tetragonal ordered AlP0.5Sb0.5 in No. 123 by r2SCAN -> ΔEf 0.01 eV atom⁻¹
monoclinic ordered In0.25Ga0.25Al0.5N in No. 8, ε_biax = +2% in the (001) plane by r2SCAN -> theoretical smallest direct gap 2.087 eV
Tl2ZnCl4 in P21, on the lattice of Tl2ZnBr4 by HSE06@PBE -> theoretical bandgap energy 4.91 eV
rhombohedral SrLi4CTe in No. 160, at 9 GPa by rSCAN -> atomic volume 15.0 Å³/atom
Hf2ZrSe5Te in Cm, +1.5% biaxial strain in the (100) plane by PBE+D3(BJ) -> E_strained − E_unstrained 1.992 meV/atom, mean in-plane stress σ∥ (positive = tensile) 0.902 GPa
InSnTe2 in P4/mmm, +1% biaxial strain in the (001) plane by LDA (remark: without LO-TO splitting) -> top zone-centre optical mode 109 cm-1
orthorhombic TiW in No. 65, ε_biax = +1% in the (010) plane by EAM (force field) -> E_strained − E_unstrained 3.738 meV/atom, mean in-plane stress σ∥ (positive = tensile) 3.525 GPa
trigonal TiSSe in No. 156 by rev-vdW-DF2 -> atomic volume 20.5 Å³/atom
monoclinic ordered In0.5Ga0.5N in No. 8 by r2SCAN -> theoretical bandgap energy 0.84 eV [measured: In0.5Ga0.5N (alloy, wurtzite, P63mc): band gap 1.75 eV (film, 295 K, optical absorption)]
tetragonal Bi2TaOsO8 in No. 82 by revPBE -> net magnetization 0.07 μ_B/atom
orthorhombic MgSn2O5 in No. 63 by PBE -> CBM effective mass 0.27 m_e
orthorhombic Hf2TiO6 in No. 71 by MACE-MPA-0 (machine-learned potential) (remark: without LO-TO splitting) -> top zone-centre optical mode 655 cm-1
LaYAl2O6 in R32, -2.4% uniaxial strain along [0001] by HSE06 -> theoretical smallest direct gap 6.211 eV
BaPbSn2O6 in Amm2, +0.5% biaxial strain in the (001) plane by PBEsol -> distance from O to its farthest first-shell neighbor 2.081 angstrom, relative change in the (001) interplanar spacing -0.338 %
monoclinic ordered Mg0.5Zn0.5S0.25Te0.75 in No. 6, ε_biax = -0.8% in the (001) plane by PBE+D3(BJ) -> CBM effective mass 0.13 m_e
ScLuO3 in P3m1, +1.6% biaxial strain in the (0001) plane by SevenNet-l3i5+D3(BJ) (machine-learned potential) -> atomic volume 11.9 Å³/atom
rhombohedral LaScB2O6 in No. 148, +1.5% uniaxial strain parallel to [11-20] by vdW-DF-C09 (remark: doubtful) -> direction-averaged hole mass mh (harmonic mean) 1.748 m_e
hexagonal Li2SO in No. 186 by MACE-MPA-0 (machine-learned potential) (remark: without LO-TO splitting) -> top zone-centre optical mode 718 cm-1
trigonal ordered Mg0.5Zn0.5O in No. 156, +0.8% uniaxial strain parallel to [0001] by PBE -> E_strained − E_unstrained 0.262 meV/atom, uniaxial stress (tension positive) 0.969 GPa
orthorhombic Ag2Te in No. 64 by r²SCAN+rVV10 -> atomic volume 23.4 Å³/atom [measured: Ag2Te (P21/c): volume 22.56 Å³/atom (297 K, diffraction)]
VOCl, sheet, -2.4% biaxial strain in its plane by SevenNet-l3i5 (machine-learned potential) -> E_strained − E_unstrained 9.923 meV/atom, mean normal membrane stress (tension positive) -3.167 N/m
Ta2VN3 in P-6 by PBE -> ΔEf -1.08 eV atom⁻¹
tetragonal Fe4Pd7Cu17 in No. 123 by PBE -> atomic volume 12.9 Å³/atom
orthorhombic PbGe9 in No. 44 by GFN1-xTB (tight binding) -> lowest zone-centre optic mode frequency (negative when imaginary) 30.75 cm-1
PbTiN2 in P4/nmm, -3.6% biaxial strain in the (100) plane, other dimensions held by PBEsol -> E_strained − E_unstrained 37.04 meV/atom, mean in-plane stress σ∥ (positive = tensile) -12.74 GPa
beta-Ga2O3, +1% uniaxial strain parallel to [010] by PBE -> E_strained − E_unstrained 0.749 meV/atom, uniaxial stress (tension positive) 2.373 GPa
orthorhombic Ba2SrTi3O9 in No. 38 by WC -> theoretical bandgap energy 2.00 eV
FeNi2Ge in P4/mmm, -2% biaxial strain in the (001) plane by PBEsol (remark: not the ground state) -> relative change in the (001) interplanar spacing 1.917 %
β-quartz SiO2 by mBJ -> CBM effective mass 0.57 m_e [measured: SiO2 (amorphous): electron mass 0.5 m_e (film, tunnelling effective mass, thermally grown thin oxide, Fowler-Nordheim tunnelling)]
rhombohedral ordered In0.8Ga0.2P0.6As0.4 in No. 160 by PBE+D3 (remark: doubtful) -> stiffness matrix element C44 26.23 GPa, VRH Poisson's ratio 0.292, empirical Vickers hardness estimate 4.280 GPa, longitudinal sound velocity vl (polycrystalline) 4.464 km s⁻¹, polycrystalline transverse sound velocity 2.420 km s⁻¹, θD^el 269.7 K
cubic Cs2NaNiF6 in No. 225 by PBE -> net magnetization 0.10 μ_B/atom
Pb3CdSe4 in C2/m, +3% biaxial strain in the (100) plane, other dimensions held by PBE0@PBE -> theoretical bandgap energy 1.89 eV